DFT results

With r2SCAN-L, we obtain for Ag3CuS2 (I41/amd) a volume per atom of 18.8 Å³/atom. Experimentally, it has a volume of 18.41 Å³/atom (diffraction).
Calculations on defect stannite HgIn2Te4 with DFT-PBEsol yield a volume per atom of 34.2 Å³/atom. Experimentally, HgIn2Te4 (I-4) has a volume of 33.81 Å³/atom (diffraction).
With HSE06+D3, we obtain for half-Heusler TiNiSb a volume per atom of 16.4 Å³/atom. Measurements on it find a volume of 16.87 Å³/atom (diffraction).
Calculations on orpiment (arsenic(III) sulfide) with r2SCAN+rVV10 yield a volume per atom of 23.6 Å³/atom. Experiment gives it a volume of 23.38 Å³/atom (diffraction).
Calculations on B2 ScRu (Pm-3m) with DFT (LDA) yield a volume per atom of 15.4 Å³/atom. Experimentally, ScRu (Pm-3m) has a volume of 16.43 Å³/atom (diffraction).
With r2SCAN+D4, we obtain for GdPt2 (Fd-3m) a volume per atom of 18.7 Å³/atom. In experiments on it, the volume is 18.54 Å³/atom (diffraction).
With r2SCANh, we obtain for ZrIrSn (P-62c) a volume per atom of 19.1 Å³/atom. As measured, ZrIrSn (P-62m) has a volume of 18.88 Å³/atom (diffraction).
Calculations on L12 Pd3Sn with vdW-DF3-opt2 yield a volume per atom of 16.1 Å³/atom. Experimentally, it has a volume of 15.71 Å³/atom (diffraction).